Calculated properties

rutile GeO2 [P42/mnm] by GW (G₀W₀@LDA) -> calculated smallest direct gap 3.079 eV [lab value: band gap = 4.68 eV (rutile, 10 K, optical absorption)]
Cs2ZrBrI5 [I4mm, no. 107] by LDA (remark: doubtful) -> mean electron effective mass 0.82 electron masses
TaReS2Te2 [Imm2, no. 44], +1.5% biaxial strain parallel to (010) by SevenNet-0 (machine-learned potential) (remark: doubtful: it relaxed to a cell whose proportions differ from the given one's by over 8%) -> energy relative to the unstrained cell 1.487 meV/atom, mean in-plane stress, positive in tension 0.673 GPa
cubic perovskite SrTiO3 by LDA -> formation energy -3.59 eV per atom [lab value: formation enthalpy = -397 kcal/mol (perovskite, 298 K)]
Nb4AsP3 [Cc], Cc order with 38% unlike pairs by r2SCAN (remark: doubtful: it includes the strain energy of another functional's geometry) -> energy relative to the C2 order -5.111 meV/atom
strontium scandium niobium oxide Sr2ScNbO6 [P4/mmm, no. 123] by revPBE -> calculated band gap 0.86 eV
manganese sulfide MnS2 [Fd-3m, no. 227] by rev-vdW-DF2 -> density of states within about 0.4 eV of the Fermi level 0.399 states/eV per atom, spin polarisation near the Fermi level -12.05 %, largest spin moment on one atom 2.763 μB, energy relative to the pyrite structure -19.08 meV/atom [lab value: MnS2 (Pa-3): ordered moment = 5 μB (for Mn, 4.2 K)]
Ba2NbSnO6 [P4/mmm], +0.75% biaxial strain in the (001) plane by PBE -> density of states within about 0.2 eV of the Fermi level 0.112 states/eV per atom, energy relative to the unstrained cell 1.320 meV/atom, mean in-plane stress, positive in tension 2.083 GPa
Fe2CoAu intermetallic [P4/mmm, no. 123], -3% biaxial strain parallel to (110) by EAM (force field) -> volume 12.0 Å³ per atom
ordered Cd0.5Zn0.5Se0.5Te0.5 [P3m1, no. 156] by GW (G₀W₀@PBEsol) -> calculated smallest direct gap 1.252 eV
3R-NbS2 by PBE+D3(BJ) -> density of states at the Fermi level 0.900 states/eV per atom, mean Fermi velocity 2.602 10⁵ m/s
Pd2Au intermetallic [Immm, no. 71], shear strain of +4.5% between the [100] and [010] directions by EAM (force field) -> energy relative to the unstrained cell 5.637 meV/atom, shear stress 2.616 GPa